First-principles data

CuPbH3 (space group Pm-3m); PET-OMat-S (machine-learned potential); volume: 10.7 Å³ per atom
ordered AlP0.25As0.75 (space group Amm2); GFN1-xTB (tight binding); volume: 21.5 Å³ per atom
TiSiO4 (space group F-43m); DFT (PBE); volume: 20.9 Å³ per atom
RuCo3Si8 (space group R-3m), 8 GPa; DFT (r2SCAN); volume: 12.6 Å³ per atom
Pd3CoSe2Te2 (space group P3m1), -1.2% isotropic strain within the (0001) plane; MACE-MPA-0 (machine-learned potential); volume: 19.4 Å³ per atom
Te5Se7 (space group P1), +1% isotropic strain within the (001) plane; DFT (PBEsol); volume: 27.3 Å³ per atom
CaTiO3 (space group P4mm); DFT (PBEsol); volume: 11.6 Å³ per atom [expt.: CaTiO3 (Pnma): volume 11.18 Å³/atom (diffraction)]
L12 FeNi3, +0.5% strain applied along the [111] axis; MACE-MPA-0 (machine-learned potential); volume: 11.2 Å³ per atom [expt.: unstrained FeNi3 (Pm-3m): volume 11.14 Å³/atom (diffraction)]
tetragonal SrZrO3; rigid-ion Morse (force field); volume: 14.1 Å³ per atom [expt.: SrZrO3 (Pnma): volume 13.79 Å³/atom (diffraction)]
ordered Ge0.2Si0.8C (space group R3m); GFN1-xTB (tight binding); volume: 11.5 Å³ per atom
TiW2NbO8 (space group Cmm2); PET-OMat-S (machine-learned potential) (remark: doubtful: it relaxed to a cell whose proportions differ from the given one's by over 8%); volume: 12.0 Å³ per atom
La2GeSiO7 (space group Cm); DFT (PBE); volume: 15.6 Å³ per atom
Pb2SnHgTe4 (space group P4mm); DFT (PBEsol); volume: 31.3 Å³ per atom
TiNbAlC (space group P-3m1), +1.5% isotropic strain within the (0001) plane; DFT (PBEsol); volume: 14.3 Å³ per atom
Bi2Te3 (space group R-3m), +0.8% isotropic strain within the (0001) plane; GFN1-xTB (tight binding); volume: 30.4 Å³ per atom [expt.: unstrained Bi2Te3 (R-3m): volume 33.87 Å³/atom (diffraction)]
Hf2ZrSiO8 (space group I-4m2); SevenNet-0 (machine-learned potential); volume: 12.3 Å³ per atom